crystal  space group  experiment  method  average volume per atom [Å³ per atom]
CoP  Pnma  volume 11.66 Å³/atom (diffraction)  MACE-MPA-0 (machine-learned potential)  11.3
In4SbAs3  P-43m  -  CHGNet 0.3.0 (machine-learned potential)  31.2
SnSi₂N₄  P2₁/m, #11  -  PET-OMAD-S (machine-learned potential)  12.4
GeSiCSn  P3m1  -  PBE  19.0
PbGeSi₄N₈  Pm, #6  -  PET-MAD-S 1.6 (machine-learned potential)  11.9
B₈P₃N₅  Cm, #8  -  GFN1-xTB (tight binding)  8.1
Cd₃F₂Br₄  I4/mmm, #139  -  LDA  28.3
Cd₃MgZn₂S₄Se₂  P3m1, #156  -  PBE  24.8
CrSi2-type HfSn₂  -  -  PBEsol  21.8
MnCoP  Pnma, #62  volume 11.68 Å³/atom (diffraction)  SevenNet-l3i5 (machine-learned potential)  11.3
K3Mg2CdF9  P-3m1  -  PBEsol  13.9
In  Fm-3m  In (I4/mmm): volume 26.02 Å³/atom (diffraction)  PET-OMAD-S (machine-learned potential)  25.6
Zn₂SiGeN₄  Pc, #7  -  LDA  10.5
In₈Ga₂PNAs₈  C2, #5  -  MACE-MPA-0+D3(BJ) (machine-learned potential)  25.6
Pb2GaNbO6  P4/mmm  -  PBEsol  12.5
Sn₃SiGeC₃  P3m1, #156  -  PET-OMat-S (machine-learned potential)  17.7
ThPt₃  P6₃/mmc, #194  -  r2SCAN  18.8
CaMg₄Y  P6̄m2, #187  -  WC  26.1
MgSiN₂  P3m1, #156  -  WC  11.0
CdInGaSe₄  I4̄, #82  -  PET-OMAD-S (machine-learned potential)  26.4
ordered Hf₀.₈Ti₀.₂Se₂  C2/m, #12  -  r²SCAN+D3(BJ)  24.5
zinc-blende InSb  F4̄3m, #216  volume 33.98 Å³/atom (diffraction)  PBE  36.9
InGaAlN₃  P2₁, #4  -  PBEsol  12.2
ZrTa  Cmmm  -  PBEsol  19.4
TiVO₄  Cmmm, #65  -  PBEsol  10.0
Nd₂O₂Te  I4/mmm, #139  volume 20.75 Å³/atom (diffraction)  SevenNet-l3i5 (machine-learned potential)  21.6
CaTaO3  Pm-3m  -  PBEsol  12.7
TaNbMoP₃  Amm2, #38  -  SevenNet-0 (machine-learned potential)  15.5
TaTiC2  P4/mmm  -  PBE  10.7
ordered Ta₀.₅Nb₀.₅Se₄  P422, #89  -  PBEsol  22.0
Sn₂GeSi₉  Cm, #8  -  PBEsol  22.4
ordered Sn₀.₅Si₀.₅O₂  Pmn2₁, #31  -  PBE  10.2